We ran DFT-r2SCAN on HfSn3O8 (Pm) and found that its static dielectric constant is 9.5.
We ran DFT-r2SCAN on Cs4AuCuAs2 (C2/m) (+1.5% uniaxial strain along [100], other dimensions held) (remark: doubtful) and found that its static dielectric constant is 12.5.
When Sr3CaO4 (Cmmm) is calculated with DFT-PBEsol, the static dielectric constant is 21.3.
When Cs2NaInH6 (Fm-3m) is calculated with DFT-PBEsol, the static dielectric constant is 10.2.
When Ca2OBrI (C2/m) is calculated with r2SCAN+D4, the static dielectric constant is 7.2.
We ran DFT-r2SCAN on CsYCdI6 (P312) and found that its static dielectric constant is 7.4.
When A-type Lu2O3 (P-3m1) is calculated with DFT-PBEsol, the static dielectric constant is 20.6. When Lu2O3 (Ia-3) is measured, the static permittivity is 12.9 (polycrystal, 298 K).
When PBiO5 (C2/c) is calculated with DFT-PBEsol (remark: doubtful), the static dielectric constant is 11.3.
When calcium ferrite-type SrIn2O4 (+2.4% uniaxial strain along [001]) is calculated with DFT-PBEsol, the static dielectric constant is 14.7. When unstrained SrIn2O4 (Pnma) is measured, the static permittivity is 12.3 (polycrystal, 96.5% dense, microwave dielectric measurement).
When SrMgO4 (C2) is calculated with DFT-r2SCAN, the static dielectric constant is 8.5.
We ran DFT-r2SCAN on SrCaRuH6 (F-43m) and found that its static dielectric constant is 11.0.
We ran DFT-PBEsol on GaAlNP (Cc) and found that its static dielectric constant is 12.5.
We ran DFT-PBEsol on MgAg2SiTe4 (I-42m) (remark: doubtful) and found that its static dielectric constant is 11.9.
We ran DFT-PBEsol on LaSnSbO6 (P312) and found that its static dielectric constant is 14.6.
When Rb2CaCl2I2 (I4/mmm) (at 6 GPa) is calculated with DFT-r2SCAN, the static dielectric constant is 5.4.
When MgLiVO4 (Cmcm) is calculated with DFT-r2SCAN, the static dielectric constant is 8.9. Experiment gives it a static permittivity of 9.1 (microwave dielectric measurement).